Simulation summary

r2SCAN+D3(BJ) run on AuPS2 (Pm) finished: softest optical mode frequency at q = 0 (negative if unstable) = 103.6 cm⁻¹
PBEsol+DMFT run on SiTiV (P4/nmm) finished: largest local d moment surviving at long times in the paramagnet = 0.145 Bohr magnetons, largest instantaneous d-shell magnetic moment = 1.832 Bohr magnetons, QP mass enhancement = 1.217
optB86b-vdW run on CuIn2PSe2 (I-4m2) (remark: doubtful: it includes the strain energy of another functional's geometry) finished: heat of formation = -0.3 eV/atom
PET-MAD-S 1.6 (machine-learned potential) run on Cd6S3Se2Te (C2/m) finished: Hill shear modulus = 29.49 GPa, Hill-averaged Young's modulus = 77.21 GPa, Poisson's ratio ν_H in the Hill approximation = 0.309, longitudinal wave velocity of the polycrystalline aggregate = 4.043 km s⁻¹, polycrystalline shear wave velocity = 2.125 km s⁻¹, Θ_D (elastic) = 251.1 K
SCAN0 run on bct Si (I4/mmm), -0.75% strain applied along the [001] axis finished: computed E_gap = 1.5 eV [expt.: unstrained Si (diamond cubic, Fd-3m): band gap 1.12 eV (300 K, absorptance spectroscopy with Tauc analysis)]
LDA run on ordered Hf0.8Ti0.2S1.2Se0.8 (P3m1) finished: computed direct band gap = 0.205 eV
GAM run on ordered Ba0.5Sr0.5Cd2N2 (C2/m) finished: mixing enthalpy with respect to P-3m1 SrCd2N2 and P-3m1 BaCd2N2 = 9.216 meV/atom
r²SCAN run on GaAlO3 (R3c) finished: bulk modulus B = 246 GPa
GGA-PBEsol run on N2Nb2RuTi (Imm2) (remark: without LO-TO splitting) finished: highest optical phonon frequency at Γ = 637 cm⁻¹
r²SCAN run on AlInO3 (P2_1/m) finished: m_e* = 0.34 m0
SOGGA run on CHf2N2Zr (Imm2) finished: V/N = 12 Å^3/atom
r²SCAN run on LiNbO6Sc2 (R3) finished: a-axis length = 5.279 Å, c-axis lattice parameter = 14.34 Å, density = 4.113 g/cm³, mean nearest-neighbour (NN) spacing = 1.990 Å
SevenNet-0 (machine-learned potential) run on AlScZn4 (F-43m) finished: longitudinal wave velocity of the polycrystalline aggregate = 4.095 km s⁻¹, polycrystalline shear wave velocity = 1.466 km s⁻¹, Θ_D (elastic) = 196.2 K
evGW@r2SCAN run on Al5N2P3 (R3m) finished: computed direct band gap = 1.270 eV
HSE run on AgAl2Zr (P4/mmm) finished: bulk modulus B = 110 GPa
GGA-PBEsol run on ordered InP0.6As0.4 (Cm), P = 2 GPa finished: a-axis length = 13.84 Å, b = 4.173 Å, c-axis lattice parameter = 10.22 Å, density = 5.282 g/cm³, mean nearest-neighbour (NN) spacing = 2.538 Å, average distance from the In site to its 4 nearest neighbors = 2.556 Å
PET-OMat-S (machine-learned potential) run on V4N3 (I4/mmm) finished: V/N = 10 Å^3/atom
HSE run on Au2SbTe (P-6m2) finished: near-Fermi-level density of states (DOS, window half-width ≈ 0.2 eV) = 0.409 states/eV per atom
GGA-PBEsol run on AuCu3Ni2 (P4/mmm) finished: near-Fermi-level density of states (DOS, window half-width ≈ 0.2 eV) = 0.690 states/eV per atom
LDA run on Li2SiSSe2 (Imm2) finished: hole conductivity effective mass (directional harmonic mean) = 0.745 m0
r²SCAN run on AlC4HfZr2 (Pmmm) finished: electron-phonon coupling constant λ = 0.560, electron MFP at 300 K = 5.678 nm
GGA-PBEsol run on Cu2NiPt (P4/mmm) finished: heat of formation = -0.1 eV/atom
HSE run on TiNbGeC (P63mc) finished: near-Fermi-level density of states (DOS, window half-width ≈ 0.2 eV) = 0.417 states/eV per atom
HSE run on Cd2Pb2SSe3 (P3m1) finished: computed E_gap = 1.7 eV
GGA-PBEsol run on Cs2PbBr3I (I4mm) finished: hole conductivity effective mass (directional harmonic mean) = 0.292 m0
r²SCAN run on Hg3PbTe5Zn (R3m) (remark: without LO-TO splitting) finished: highest optical phonon frequency at Γ = 168 cm⁻¹
WC run on Cl6CsNa2Rh (R-3), P = 6 GPa finished: computed E_gap = 1.9 eV
HSE run on CoMn2Zn (P4mm) finished: V/N = 15 Å^3/atom
r2SCAN+D3(BJ) run on Cu2GeMgTe4 (I-42m), +4.5% (001) biaxial strain finished: computed direct band gap = 0.208 eV
AM05 run on Cd3MnSe4 (P-42m) (remark: doubtful: it includes the strain energy of another functional's geometry) finished: heat of formation = -0.5 eV/atom
r²SCAN run on AuPd2 (C2/c) finished: near-Fermi-level density of states (DOS, window half-width ≈ 0.2 eV) = 1.612 states/eV per atom, directionally averaged bare plasma frequency = 4.560 eV, directionally averaged resistivity–mean free path product = 8.275 10⁻¹⁶ Ω m², structural energy difference relative to the I4/mmm form = 21.90 meV/atom
MS-B86bl run on Fe2Sb2Sr (P-3m1) finished: magnetic moment = 1.1 μB/atom